First-principles data

We ran AM05 on hexagonal intermetallic FeGa2Al6 (space group P-62m) and found that its ΔEf is -0.13 eV/atom.

We ran EAM (force field) on trigonal intermetallic CoPdNi4 (space group P3m1) (uniaxial strain ε = +1.2% along [11-20]) and found that its cell volume per atom is 11.8 A^3/atom.

When VO2 (space group Fm-3m) is calculated with LDA, the cell volume per atom is 8.4 A^3/atom. As measured, VO2 (P21/c) has a volume of 9.79 Å³/atom (diffraction).

We ran ωB97X on monoclinic La2Se3 (lanthanum selenide) (space group C2/m) and found that its computed VBM–CBM gap is 6.87 eV. When La2Se3 (I-43d) is measured, the band gap is 2.3 eV.